DFT results

In3AlPAs3 (P3m1)
functional: DFT-LDA
energy of formation: -0.25 eV per atom

GeSiO4 (Cmmm), shear strain of +4.5% between the [001] and [100] directions
functional: PET-OMat-S+D3(BJ) (machine-learned potential)
mean lattice thermal conductivity at 300 K: 46.11 W/(m K)
mean lattice thermal conductivity at 300 K with a single isotope of each element: 48.20 W/(m K)

BaRh3B2 (P6/mmm), +1% (0001) biaxial strain
functional: DFT (PBEsol)
density of states within about 0.2 eV of the Fermi level: 0.292 states/eV per atom
energy relative to the unstrained cell: 3.309 meV/atom
mean in-plane stress, positive in tension: 3.861 GPa

BaSrSeTe (R3m)
functional: RPA@r²SCAN
energy of formation: -2.19 eV per atom

FeMn3B2 (Fmm2), +2% (001) biaxial strain, out-of-plane dimension fixed
functional: HSE12s
calculated band gap: 0.00 eV

WO2 (I4/mmm)
functional: r²SCAN+rVV10
volume: 9.8 Å³ per atom
experiment: WO2 (P21/c): volume 11.09 Å³/atom (diffraction)

Sc4YN5 (Immm)
functional: PET-OMAD-S (machine-learned potential)
shear modulus (Hill average): 151.2 GPa
Young's modulus (Hill average): 359.6 GPa
Poisson's ratio (Hill average): 0.189
longitudinal speed of sound in a polycrystal: 9.091 km/s
transverse speed of sound in a polycrystal: 5.630 km/s
elastic Debye temperature: 812.0 K

Ti4C (I41/amd), in the V4C lattice
functional: DFT (PBEsol)
calculated band gap: 0.00 eV

AgCuZn2 (Pmmn)
functional: HSE06 hybrid DFT
remark: doubtful: it relaxed to a cell whose proportions differ from the given one's by over 8%
calculated band gap: 0.00 eV

Mg2CdIr9 (Imm2)
functional: HSE06 hybrid DFT
volume: 14.5 Å³ per atom

LiCaCl3 (R3c)
functional: rev-vdW-DF2
bulk modulus: 28 GPa

CaScLi2Ga2 (P-3m1), +4.5% (0001) biaxial strain
functional: r2SCAN meta-GGA
volume: 22.2 Å³ per atom

PbFe2I6 (C2/m)
functional: PBEsol+DMFT
largest lasting moment of a d shell in the paramagnet: 3.886 μB
largest instantaneous moment of a d shell: 3.902 μB

CdH4O2Br2 (C2/m), in the MgH4O2Br2 lattice
functional: DSH
calculated smallest direct gap: 6.639 eV

CsRbAg2Se2 (P4mm), in the CsRbNa2Se2 lattice
functional: DD-RSH-CAM
calculated smallest direct gap: 2.090 eV

Sc2TiC2 (C2/c)
functional: HSE06 hybrid DFT
energy of formation: -0.75 eV per atom